formula & space group & case & method & remark & result & observed \\
\hline
SiCO4 & Cmmm & - & PBEsol+D3(BJ)-ATM & - & hole mass (harmonic mean over directions) 1.529 m_e & - \\
chalcopyrite ZnSnAs2 & I-42d & - & DFT (PBE) & - & volume 26.3 Å³ per atom & volume 25.04 Å³/atom (diffraction) \\
NaLi$_2$Sc$_3$N$_3$Cl$_3$ & Cm & biaxial ε$_∥$ = +2.4%, (010) plane & DFT (PBEsol) & - & longest distance from Li to its first shell of neighbours 2.313 Å; strain normal to the (010) plane -0.906 % & - \\
NiAgIn & P6$_3$/mmc & - & DFT (PBE) & - & volume 16.9 Å³ per atom & - \\
Sc$_2$YAl$_2$N$_5$ & R$\bar{3}$m & - & DFT-LDA & doubtful: the gap is so narrow that the bands may be inverted & hole mass (harmonic mean over directions) 0.447 m_e & - \\
rubidium molybdate & Fd$\bar{3}$m & - & DFT-LDA & - & mean electron effective mass 3.05 electron masses & - \\
In$_2$GeSiO$_7$ & Cm & - & MACE-MPA-0 (machine-learned potential) & without LO-TO splitting & highest zone-center phonon frequency 1009 cm⁻¹ & - \\
Sc$_2$AlN$_3$ & Immm & biaxial ε$_∥$ = -0.5%, (001) plane & HSE06 hybrid DFT & - & computed band gap 1.54 eV & - \\
MgIr$_2$O$_4$ & Fd$\bar{3}$m & - & DFT (PBEsol) & - & lattice constant a 8.659 Å; density 9.673 g/cm³; mean distance to the nearest neighbour 2.051 Å; shortest distance from O to its first shell of neighbours 2.042 Å; longest distance from O to its first shell of neighbours 2.072 Å & - \\
RuRhCo$_8$ & P3m1 & uniaxial [11$\bar{2}$0] strain of +1% & MACE-MPA-0 (machine-learned potential) & - & energy relative to the unstrained cell 1.014 meV/atom; uniaxial stress, positive in tension 2.736 GPa & - \\
Hf2ZrVS8 & P-3m1 & - & DFT-LDA & - & largest spin moment on one atom 1.068 μB & - \\
rutile SnO2 & P42/mnm & at 6 GPa & SevenNet-0 (machine-learned potential) & - & volume 12.2 Å³ per atom & SnO2 (P42/mnm) at ambient pressure: volume 11.97 Å³/atom (diffraction) \\